InMg3P3 [P21/c] / DFT-r2SCAN / enthalpy of formation -0.6 eV per atom
CuN2Ta [P63/mmc] / r2SCAN+rVV10 / enthalpy of formation -0.7 eV per atom
K3O8ScV2 [P-3m1] / DFT-r2SCAN / enthalpy of formation -2.8 eV per atom
NdP3SeTh [P21/m] / DFT-r2SCAN / enthalpy of formation -1.5 eV per atom
BCCeNi [P4/nmm] / DFT-r2SCAN / enthalpy of formation -0.5 eV per atom
PaC [P4/mmm] / r2SCAN+rVV10 / enthalpy of formation -0.2 eV per atom
Na3TaBr2F6 [P-1] / r2SCAN+rVV10 / enthalpy of formation -2.9 eV per atom
Ir3S8 [R-3] / DFT-r2SCAN / enthalpy of formation -0.4 eV per atom
H8Hf5Sn3 [P4/mmm] / DFT-r2SCAN / enthalpy of formation -0.4 eV per atom
CaTiCl6 [P312] / rev-vdW-DF2 / enthalpy of formation -2.0 eV per atom
Cs2CuF6Rh [P-3m1] / DFT-r2SCAN / enthalpy of formation -2.2 eV per atom
F6SiSr [P42/mcm] / DFT-r2SCAN / enthalpy of formation -3.8 eV per atom
Pb4Hf2Ta2O13 [Imm2] / r2SCAN+rVV10 / enthalpy of formation -2.7 eV per atom
La3Rh4Si4 [I4/mmm] / DFT-r2SCAN / enthalpy of formation -1.1 eV per atom
Cu2Cd Laves phase [P63/mmc] / DFT-r2SCAN / enthalpy of formation 0.0 eV per atom; vs experiment: Cu2Cd (MgZn2 type (C14), P63/mmc): formation enthalpy -0.022 eV/atom (298 K)
TlGaF6 [P312] / optB86b-vdW / enthalpy of formation -2.3 eV per atom
Bi2O15Si6 [P63/m] / PBE0 / enthalpy of formation -2.5 eV per atom
B2 RhAl [Pm-3m] / DFT-PBE / enthalpy of formation -1.1 eV per atom; vs experiment: formation enthalpy -212.7 kJ/mol (powder, direct synthesis calorimetry)
La2NCl3 [Ibam] / DFT-r2SCAN / enthalpy of formation -2.6 eV per atom
AsLaSe [P4/nmm] / r2SCAN+rVV10 / enthalpy of formation -1.8 eV per atom
Ca2Pd3Ga [R-3m] / DFT-r2SCAN / enthalpy of formation -0.8 eV per atom
Pt4ThU [P4/nmm] / DFT-r2SCAN / enthalpy of formation -1.1 eV per atom
AlIr2Si [I4/mmm] / DFT-r2SCAN / enthalpy of formation -0.6 eV per atom
P9Sr2W6 [P-62m], spin-unpolarized / DFT-PBE / enthalpy of formation -0.5 eV per atom